Calculated properties

ScSbS₃ [Pnma] by HSE06+D3 → computed Eg 2.03 eV
CdAlSbTe [R3m] by an optimally tuned hybrid with spin-orbit coupling → computed Eg 1.63 eV
Sm₂MgS₄ [Fd3̄m] by r²SCAN+rVV10 (remark: 4f levels left out) → computed Eg 1.95 eV
Na₂CuP [Cmcm] by HSE06 → computed Eg 1.31 eV
Ba3(BO3)As [P63/mmc] by HSE06 → computed Eg 2.30 eV
MgNiF₆ [Fm3̄m] by DD-RSH-CAM → computed Eg 7.74 eV
Mn₅O₈ [C2/m] by r2SCAN → computed Eg 0.83 eV
CuAlBr₄ (copper(I) tetrabromoaluminate) [P4̄2c] by HSE06 → computed Eg 3.96 eV; vs measured: optical gap = 4.39 eV (powder, diffuse reflectance onset)
davemaoite (calcium metasilicate) [Pm3̄m] by r²SCAN0 → computed Eg 7.55 eV
dolomite-type MgSn(BO₃)₂ by HSE06 → computed Eg 5.84 eV
CuMg₇O₈ [P4/mmm] by r²SCAN+U → computed Eg 0.95 eV
EuSnI4 [P2/m] by HSE06 → computed Eg 2.56 eV
Bi₆O₈S [R3̄] by HSE06 → computed Eg 2.90 eV
Mn₇PdN₂ [P4/mmm] by r2SCAN → computed Eg 0.00 eV
ordered Hg₀.₂Cd₀.₈ [I4/mmm] by r2SCAN → computed Eg 0.00 eV
BaY₂Se₄ [Pnma] by evGW0 → computed Eg 2.98 eV